Task: estimate the WC result for hexagonal silicon pyrophosphate in P6_3/m, hexagonal (-2% biaxial strain in the (0001) plane).
Answer: harmonic average of the effective mass of holes over crystal directions 1.843 m0

Q: What does DFT-PBEsol give for monoclinic Fe2Y4Mg3 in P2/m, monoclinic?
A: The net spin moment is 0.25 Bohr magnetons per atom.

Task: estimate the MACE-MPA-0 (machine-learned potential) result for Rb2KAg3Bi2 in R-3m.
Answer: G_VRH 5.85 GPa, polycrystalline Young's modulus (Hill) 15.91 GPa, elastic constant C11 31.40 GPa, elastic constant C12 11.22 GPa, elastic constant C13 12.49 GPa and elastic constant C33 35.39 GPa

Q: What does DFT-HSE06 give for orthorhombic WNb11 in Immm, orthorhombic (at 10 GPa)?
A: The calculated electronic band gap is 0.00 eV.

Q: What does DFT-PBEsol give for orthorhombic Mg4SSe2Te in C222, orthorhombic?
A: The heat of formation is -1.15 eV per atom.

Task: estimate the r2SCANh result for trigonal In2Al4As5Bi in P3m1, trigonal (-2.25% biaxial strain in the (0001) plane, other dimensions held).
Answer: calculated Eg (direct) 0.832 eV

Task: estimate the DFT-HSE06 result for orthorhombic SbNO in I2_12_12_1, orthorhombic (-1.5% uniaxial strain along [001]).
Answer: cell length a 5.388 Å, b lattice parameter 5.856 Å, unit-cell parameter c 7.782 Å, mass density 4.105 g/cm³, ⟨dNN⟩ 1.919 Å and shortest center-to-vertex distance in the N coordination polyhedron 1.917 Å

Q: What does DFT-r2SCAN give for Sn5S2SeTe2 in C2/m?
A: The heat of formation is -0.32 eV per atom.

Q: What does HSE03 give for tetragonal RbCO in I4/mmm, tetragonal?
A: The calculated electronic band gap is 3.30 eV.

Q: What does DFT-r2SCAN give for Be6CdHgSe8 in F-43m (on the lattice of Be6CdHgS8)?
A: The absorption edge at α = 10 μm⁻¹ is 3.545 eV, the reflectance at 589 nm is 21.86 %, the 589 nm refractive index is 2.756, the absorption index k at 589 nm is 0.000, the 193 nm refractive index is 3.361 and the absorption index k at 193 nm is 2.044.

In the lab, unstrained HfTiO4 (Pbcn) shows a density of 7.21 g/cm³.
Q: What does DFT-PBEsol give for tetragonal hafnium titanate in P-42_1m, tetragonal (-0.5% biaxial strain in the (001) plane)?
A: The cell length a is 4.680 Å, the unit-cell parameter c is 6.169 Å, the mass density is 7.137 g/cm³, the ⟨dNN⟩ is 1.968 Å, the shortest center-to-vertex distance in the Ti coordination polyhedron is 1.943 Å and the longest Ti bond length in the first coordination shell is 1.992 Å.

Q: What does DFT-HSE06 give for hexagonal CuAgNa2Te2 in P-6m2, hexagonal?
A: The volume per atom is 25.7 Å³/atom.

Task: estimate the v2-sregTM result for tetragonal SnAgMn2Se4 in I-42m, tetragonal.
Answer: DOS within ~0.2 eV of EF 0.565 states/eV per atom and largest atomic spin magnetic moment 4.157 Bohr magnetons

Task: estimate the RPA@r2SCAN result for tetragonal RhTa4 in I4/m, tetragonal.
Answer: heat of formation -0.23 eV per atom

Q: What does PET-OMat-S (machine-learned potential) give for rhombohedral NiGeO3 in R-3, rhombohedral (R-3 order with 25% unlike pairs)?
A: The volume per atom is 10.0 Å³/atom.

Q: What does DFT-PBEsol give for monoclinic PtNiLa2O6 in P2_1/c, monoclinic (spins alternating (001) planes)?
A: The volume per atom is 12.2 Å³/atom.

Q: What does DFT-HSE06 give for Na2PtS2 in Immm (+1.6% uniaxial strain along [010])?
A: The cell length a is 3.508 Å, the b lattice parameter is 6.818 Å, the unit-cell parameter c is 8.472 Å, the mass density is 5.002 g/cm³, the ⟨dNN⟩ is 2.606 Å and the shortest center-to-vertex distance in the Pt coordination polyhedron is 2.349 Å.

Q: What does vdW-DF3-opt2 give for orthorhombic Hg6Mg2Sr in Immm, orthorhombic?
A: The calculated electronic band gap is 0.00 eV.

Q: What does DFT-PBEsol give for tetragonal TaV4C5 in I4/m, tetragonal (remark: without LO-TO splitting)?
A: The top zone-centre optical mode is 756 cm-1.

In the lab, Te2I (Pnma) shows a volume of 35.98 Å³/atom (diffraction).
Task: estimate the rev-vdW-DF2 result for Te2I in C2/m.
Answer: volume per atom 38.1 Å³/atom

Task: estimate the EAM (force field) result for tetragonal Al5PtTi4 in P4/mmm, tetragonal (remark: doubtful: it relaxed to a cell whose proportions differ from the given one's by over 8%; without LO-TO splitting).
Answer: top zone-centre optical mode 289 cm-1

Q: What does GW (G0W0 from HSE06) give for tetragonal AlNi2Hf2As in I-42d, tetragonal (+1% uniaxial strain along [001])?
A: The calculated electronic band gap is 1.05 eV.

Task: estimate the DFT-r2SCAN result for monoclinic Cu2AgNi in P2/m, monoclinic.
Answer: DOS within ~0.2 eV of EF 0.484 states/eV per atom and average Fermi velocity 5.310 10⁵ m/s

Task: estimate the HSE06+D3 result for monoclinic Al2Te2S3 in C2/m, monoclinic.
Answer: calculated electronic band gap 1.28 eV